First-principles data

compound	symmetry	case	theory	remark	average volume per atom [Å³ per atom]	experiment
UFe2In	Fm-3m	-	MACE-MPA-0 (machine-learned potential)	-	17	-
B1 tantalum monocarbide	-	+0.8% (001) biaxial strain	rVV10	-	12	unstrained TaC (Fm-3m): volume = 11.04 Å³/atom (diffraction)
MnP-type molybdenum monoarsenide	-	uniaxial [010] strain of +0.75%	PET-MAD-S 1.6 (machine-learned potential)	-	16	-
WC-type NbN	P-6m2	-	CHGNet 0.3.0 (machine-learned potential)	-	11	volume = 10.44 Å³/atom (diffraction)
Zr3TiS8	R-3m	at 4 GPa	rev-vdW-DF2	-	20	-
Na2CuSbS4	Amm2	-1.5% biaxial strain in the (001) plane	r2SCAN	-	25	-
YZnIn	Imm2	-	PBEsol	-	22	-
Ga2TaSbO8	Cmmm	-	HSE06	-	11	-
AlN (aluminum nitride)	Fm-3m	uniaxial [001] strain of -0.75%	HSE06	-	8	unstrained AlN (P63mc): volume = 10.43 Å³/atom (diffraction)
RuIrO₄	Pmn2₁	+2.4% (001) biaxial strain	r2SCAN	-	11	-
LaFeO3	R-3c	-	r2SCAN	doubtful	12	LaFeO3 (Pnma): volume = 12.11 Å³/atom (diffraction)
Cd₂SO₄	P2/c	-	MACE-MPA-0+D3(BJ) (machine-learned potential)	doubtful	17	-